DFT results

Formula, Space group, Functional, Cell volume per atom [Å^3/atom], measured
BiPdCuSe₃, P2₁2₁2₁, r²SCAN, 23.1, volume = 22.66 Å³/atom (diffraction)
Pd₃Mg₂Sb, P-3m1, r2SCAN+D3(BJ), 16.2, -
Cu₄YLaSi₄, Cmmm, MACE-MPA-0 (machine-learned potential), 16.6, -
PtSrGe₃, I4mm, r²SCAN, 20.6, -
ordered Cs₀.₅K₀.₅InO, P1, PBEsol, 25.0, -
CsClF₆, R-3, HSE06, 18.2, -
Ni₅FeMn₄, C2/m, PBEsol, 11.7, -
GaTi₃, Pmmn, PET-OMat-S (machine-learned potential), 16.4, GaTi3 (P63/mmc): volume = 16.54 Å³/atom (diffraction)
TiGeO₄, C2/m, r2SCAN+D3(BJ), 10.8, -
Ag₂HPS₄, P1, PET-OMat-S (machine-learned potential), 21.0, -
orthorhombic antiperovskite Ba₃GeO, -, r²SCAN, 31.1, -
CdLiCsO₂, C2/m, HSE06, 17.5, -
ordered LiBa₀.₅Sr₀.₅Sb, P-3m1, HSE06, 29.8, -
Mg8Ag2In, Imm2, MACE-MPA-0 (machine-learned potential), 21.6, -
Ga₄CuNi₂Y, R-3m, PET-OMat-S (machine-learned potential), 15.7, -
SrAuCuGe2, I-4m2, PET-OMat-S (machine-learned potential), 20.6, -
Ti₂ZrSiO₈, Cmmm, r²SCAN, 10.3, -
Al₅FeRu₄, P4/mmm, PBEsol, 12.9, -
GaBSi₄P₂, I-4, PET-OMat-S+D3(BJ) (machine-learned potential), 17.2, -
FeSc₂SiGe, C2/m, r²SCAN, 16.4, -
Nb₄Ta₂W, C2/m, PBEsol, 17.2, -
α-AlLiO₂, -, SevenNet-0 (machine-learned potential), 8.3, "AlLiO2 (P41212): volume = 10.43 Å³/atom (345 K, diffraction)"
ordered Zr₁.₅Ti₀.₅B, Cm, PBEsol, 15.5, -
Nb₂Ta₃TiGe₃, R3, PBEsol, 17.6, -